Calculated properties

Formula & Symmetry & Case & Theory & Remark & Result & expt. \\
\hline
Sc$_2$InN$_3$ & I4/mmm, no. 139 & -1.5% biaxial strain in the (001) plane & revPBE & - & calculated band gap 0.6 eV & - \\
SnSiGe2 & R3m & +1% biaxial strain in the (10-10) plane, other dimensions held & DFT (PBEsol) & - & density of states within about 0.2 eV of the Fermi level 0.063 states/eV per atom; energy relative to the unstrained cell 2.143 meV/atom; mean in-plane stress, positive in tension 1.465 GPa & - \\
ordered AlP$_{0.5}$As$_{0.5}$ & P3m1, no. 156 & +1.5% uniaxial strain along [11-20] & PET-OMat-S (machine-learned potential) & - & energy relative to the unstrained cell 1.664 meV/atom; uniaxial stress, positive in tension 1.613 GPa & - \\
WReS$_3$Se & P3m1, no. 156 & - & r2SCAN meta-GGA & doubtful: it includes the strain energy of another functional's geometry & formation energy -0.5 eV/atom & - \\
RuVO$_3$ & R3c, no. 161 & - & DFT (PBE) & not the ground state & density of states within about 0.2 eV of the Fermi level 0.741 states/eV per atom; largest spin moment on one atom 0.760 μB & - \\
V2Te3 & R-3 & -2% biaxial strain in the (0001) plane & PET-OMat-S (machine-learned potential) & - & volume 25 Å³/atom & - \\
SrGdAgGe$_3$ & Fddd, no. 70 & - & PBE+U & - & volume 24 Å³/atom & - \\
ordered Sn$_{0.6}$Si$_{0.4}$ & R3m, no. 160 & - & SCAN & doubtful & density of states within about 0.2 eV of the Fermi level 0.115 states/eV per atom & - \\
ordered In$_{0.75}$Ga$_{0.25}$P & Cm, no. 8 & - & DFT (PBE) & without LO-TO splitting & highest zone-center phonon frequency 327 cm-1 & - \\
MoSSe & P-3m1 & - & GLLB-SC & - & calculated band gap 0.9 eV & MoSSe (P3m1): optical gap = 1.78 eV (film, 1 layer, 0 K, photoluminescence of the neutral exciton) \\
Ge$_2$ZrNbO$_6$ & P4/mmm, no. 123 & - & r2SCAN meta-GGA & - & formation energy -2.0 eV/atom & - \\
calcite-type magnesium carbonate & - & - & DFT (PBEsol) & - & density 3.006 g/cm³; mean distance to the nearest neighbour 1.452 Å; lattice constant a 4.649 Å; mean distance from the Mg site to its 6 nearest neighbours 2.102 Å & density = 3.05 g/cm³, a = 4.633, c = 15.016 Å (magnesite) \\
ε-iron & - & -3% uniaxial strain along [11-20] & DFT (PBE) & doubtful; without LO-TO splitting & highest zone-center phonon frequency 321 cm-1 & - \\
hexagonal boron nitride & - & +2% biaxial strain in the (0001) plane, other dimensions held & HSE06@PBE & - & calculated band gap 4.6 eV & unstrained BN (hexagonal, P63/mmc): band gap = 6.4 eV (approximate) \\
TaNb & P4/nmm & -3% biaxial strain in the (001) plane & PET-OMAD-S (machine-learned potential) & - & volume 17 Å³/atom & - \\
Li$_3$Fe$_3$NiO$_8$ & R$\bar{3}$m, no. 166 & - & LDA+U & - & largest spin moment on one atom 4.155 μB & - \\
HfSe2 & P21/c & -2% biaxial strain in the (100) plane & DFT (PBE) & doubtful & static dielectric constant 24 & unstrained HfSe2 (CdI2 type, P-3m1): static permittivity = 38.2 (in the basal plane, 298 K, from oscillator fit to reflectance, infrared reflectance) \\
Sr$_2$PbTiO$_6$ & P4/mmm, no. 123 & - & DFT (PBEsol) & - & formation energy -2.4 eV/atom & - \\
SrPbAsI & Pmm2, no. 25 & - & GLLB-SC & doubtful & mean electron effective mass 0.82 m_e & - \\
hawleyite (cadmium sulphide) & - & +1.5% biaxial strain in the (111) plane & DFT (PBE) & - & calculated smallest direct gap 0.939 eV & unstrained CdS (sphalerite, F-43m): band gap = 2.42 eV (298 K) \\
YLuCl$_6$ & - & 2D form & HSE06@PBE & - & ionization energy 9.3 eV & - \\
GaGe$_2$BiSe$_5$ & P3m1, no. 156 & on the lattice of ScGe2BiSe5 & HSE06 hybrid DFT & - & calculated band gap 0.0 eV & - \\
Hf$_2$CoCu & P4/mmm, no. 123 & on the lattice of Ti2CoCu & AM05 & - & net magnetic moment 0.0 μB/atom & - \\
TaCoW2 & F-43m & +3% biaxial strain in the (001) plane & DFT-LDA & not the ground state & net magnetic moment 0.3 μB/atom & - \\
MoAg & P2$_1$/m, no. 11 & - & r2SCAN meta-GGA & - & calculated band gap 0.0 eV & - \\
ZnGePAs & I212121 & - & DFT (PBE) & - & volume 22 Å³/atom & - \\
Ag$_2$NiSn & Fm$\bar{3}$m, no. 225 & - & DFT (PBE) & - & density of states within about 0.2 eV of the Fermi level 0.492 states/eV per atom; mean Fermi velocity 6.626 10⁵ m/s & - \\
Zn$_2$As$_2$O$_7$ (zinc pyroarsenate) & C2/m, no. 12 & -1% biaxial strain in the (010) plane & DFT (PBEsol) & - & volume 12 Å³/atom & unstrained Zn2As2O7 (C2/c): volume = 12.13 Å³/atom (240 K, diffraction) \\
Ni3Al4 & C2/m & +0.5% uniaxial strain along [010] & MEAM (force field) & doubtful: it relaxed to a cell whose proportions differ from the given one's by over 8% & volume 14 Å³/atom & - \\
Ti$_3$TaAl$_8$ & Imm2, no. 44 & +1% biaxial strain in the (010) plane & vdW-DF-C09 & - & density of states within about 0.4 eV of the Fermi level 0.475 states/eV per atom & - \\
CGeSi & Imma, no. 74 & - & RPBE & - & formation energy 0.7 eV/atom & - \\
B-tantala & - & +2.25% biaxial strain in the (010) plane & optB88-vdW & doubtful & mean electron effective mass 2.16 m_e & - \\